Calculated properties

Within SevenNet-l3i5 (machine-learned potential), orthorhombic FeCoNi in Pmm2 is found to have a bulk modulus of 153 GPa. In experiments on FeCoNi (alloy, Fm-3m), the bulk modulus is 177 GPa (from single-crystal sound velocities).
Within CHGNet 0.3.0 (machine-learned potential), cubic Ba3PbO in Pm-3m (cell parameters taken from Sr3PbO) is found to have a bulk modulus of 68 GPa.
Within PBE+D3, orthorhombic ordered AlP0.5As0.25Sb0.25 in Pmm2 is found to have a bulk modulus of 71 GPa.
Within PET-MAD-S 1.6 (machine-learned potential), monoclinic Hf2Ta3C5 in C2/m is found to have a bulk modulus of 242 GPa.
Within PBEsol, Cu3Au-type TiPt3 (cell parameters taken from TiAl3) is found to have a bulk modulus of 219 GPa.
Within MACE-MPA-0+D3(BJ) (machine-learned potential), tetragonal ordered Mg0.4Zn0.6O in I-4m2 is found to have a bulk modulus of 130 GPa.
Within PET-OMat-S (machine-learned potential), monoclinic Ir2Ni6TaSi3 in Pm is found to have a bulk modulus of 212 GPa.
Within PET-OMat-S (machine-learned potential), AuAgSn2 in P3m1 is found to have a bulk modulus of 62 GPa.
Within PBE, hexagonal-diamond Ge is found to have a bulk modulus of 59 GPa. Measurements on Ge (Fd-3m) find a bulk modulus of 77.8 GPa (single crystal, 298 K, from single-crystal stiffnesses).
cubic PdSe in Fm-3m was studied in PBEsol, where its bulk modulus equals 131 GPa.
Within WC, tetragonal LiPSe2 in P4/mmm is found to have a bulk modulus of 70 GPa.
Within GFN1-xTB (tight binding), cubic InN in F-43m is found to have a bulk modulus of 78 GPa. In the lab, InN (wurtzite, P63mc) shows a bulk modulus of 126 GPa.
MnCo5Pd2 in P3m1 was studied in MACE-MPA-0 (machine-learned potential), where its bulk modulus equals 156 GPa.
Within PET-OMat-S (machine-learned potential), trigonal HfNb3Mo2C3 in P3m1 is found to have a bulk modulus of 210 GPa.
Within MACE-MPA-0 (machine-learned potential), K2Ca2AsSb in P4mm is found to have a bulk modulus of 25 GPa.
Within LDA, Sc3TiN4 in Pm-3m is found to have a bulk modulus of 250 GPa.
Within r2SCAN, trigonal Ga2NP in P3m1 is found to have a bulk modulus of 116 GPa.
H12CrP4Cl2I in C2/m was studied in PET-OMat-S (machine-learned potential), where its bulk modulus equals 5 GPa.
monoclinic PtAg2Cu3 in Cm was studied in PET-OMAD-S (machine-learned potential), where its bulk modulus equals 155 GPa.
Within MACE-MPA-0 (machine-learned potential), trigonal ordered Cs0.5Rb0.5I in P-3m1 is found to have a bulk modulus of 8 GPa.
monoclinic Ta5VC2N4 in Cm was studied in PET-OMat-S (machine-learned potential), where its bulk modulus equals 292 GPa.
rhombohedral TiCoAl2 in R3m was studied in PET-OMat-S (machine-learned potential), where its bulk modulus equals 105 GPa.
Within PBEsol, trigonal In3AlGa2P6 in P31m is found to have a bulk modulus of 74 GPa.
Within LDA, omeiite (OsAs2) in Pnnm is found to have a bulk modulus of 192 GPa.